First-principles data

compound	space group	theory	result	measured
orthorhombic Cu2CdWO6	Pbca, no. 61	r2SCAN+U	theoretical E_g^dir 1.97 eV	-
orthorhombic KLiSn2Te3	Pmn2_1, no. 31	r2SCANh	theoretical E_g^dir 1.12 eV; theoretical band gap including spin-orbit coupling 0.53 eV; density 4.87 g cm⁻³; energy above the convex hull of competing phases 41 meV atom⁻¹	-
cubic Ag3Ge5As6	I-43m, no. 217	HSE06	theoretical E_g^dir 0.99 eV; theoretical band gap including spin-orbit coupling 0.94 eV	-
Al3ReO8	Cmmm	HSE06	theoretical E_g^dir 2.16 eV; theoretical band gap including spin-orbit coupling 2.06 eV	-
monoclinic KTeOF3	P2_1, no. 4	HSE06	theoretical E_g^dir 6.02 eV	-
alpha-tin(II) sulfide	-	HSE06	theoretical E_g^dir 1.48 eV; theoretical band gap including spin-orbit coupling 1.16 eV	smallest direct gap = 1.3 eV (orthorhombic, approximate), band gap = 1.1 eV
orthorhombic BaNb2O6 (barium metaniobate)	Amm2, no. 38	r2SCAN	theoretical E_g^dir 3.02 eV	BaNb2O6 (C2221): band gap = 3.84 eV (powder, diffuse reflectance)
orthorhombic CuAsS	Imm2, no. 44	HSE06	theoretical E_g^dir 0.83 eV	-
monoclinic NaP4N7	C2/c, no. 15	HSE06	theoretical E_g^dir 5.73 eV	-
rhombohedral Ra2LuTaO6	R-3m, no. 166	PBE0	theoretical E_g^dir 5.06 eV; theoretical band gap including spin-orbit coupling 4.91 eV; density 9.83 g cm⁻³; energy above the convex hull of competing phases 46 meV atom⁻¹	-
monoclinic BiB3O6 (BiBO)	P2_1, no. 4	HSE06	theoretical E_g^dir 5.67 eV	-
hexagonal Ba3SiO	P6_3/m, no. 176	HSEsol	theoretical E_g^dir 1.05 eV; theoretical band gap including spin-orbit coupling 1.02 eV; density 5.11 g cm⁻³; energy above the convex hull of competing phases 34 meV atom⁻¹	Ba3SiO (orthorhombic inverse perovskite, Pnma): band gap = 0.62 eV (ceramic, 300 K, diffuse reflectance)
cubic PaCoSn	F-43m, no. 216	HSE06	theoretical E_g^dir 1.41 eV	-
orthorhombic Ba4Ru3O15	Cmc2_1, no. 36	HSE06	theoretical E_g^dir 1.71 eV	-
orthorhombic ZnSeO3 (zinc selenite)	Pnma, no. 62	HSE06	theoretical E_g^dir 5.40 eV; theoretical band gap including spin-orbit coupling 5.19 eV	-
Ge3As2Te6	C2/m	HSE06	theoretical E_g^dir 0.62 eV	-